Calculated properties

## ZnCdTe2 [P3m1, No. 156]
TPSS results
volume: 32.5 Å³/atom

## Ni3Cu3Sn2 [Pmm2], -1.2% biaxial strain in the (001) plane
PET-OMat-S (machine-learned potential) results
volume: 13.5 Å³/atom

## Hg2STe [P3m1, No. 156], +2% biaxial strain in the (0001) plane
PET-MAD-S 1.6 (machine-learned potential) results
volume: 31.4 Å³/atom

## Bi2Mg2Ba [P-3m1, No. 164]
PBE results
volume: 34.8 Å³/atom
experiment: volume 33.63 Å³/atom (diffraction)

## NbRuN2 [P-6], at 6 GPa
PBEsol results
volume: 10.6 Å³/atom

## MgCd4O5 [Cm]
r2SCAN results
volume: 15.3 Å³/atom

## RhMn3N [Pm-3m, No. 221]
r2SCAN results
remark: doubtful
volume: 10.3 Å³/atom

## Ni5Pt4Fe3 [Pmmm, No. 47], -1.2% uniaxial strain along [001]
MACE-MPA-0 (machine-learned potential) results
volume: 12.9 Å³/atom

## NiPtFe6 [P4/mmm, No. 123], -1.5% uniaxial strain along [110]
PBEsol results
volume: 11.8 Å³/atom

## MnO2 [P4_2nm, No. 102], -1% biaxial strain in the (001) plane
PBE results
volume: 9.3 Å³/atom
experiment: unstrained MnO2 (P42/mnm): volume 9.25 Å³/atom (diffraction)

## B2NP [P3m1, No. 156]
LDA results
volume: 8.5 Å³/atom

## CaB2SnO6 [R-3]
CHGNet 0.3.0 (machine-learned potential) results
volume: 11.4 Å³/atom
experiment: volume 10.96 Å³/atom (diffraction)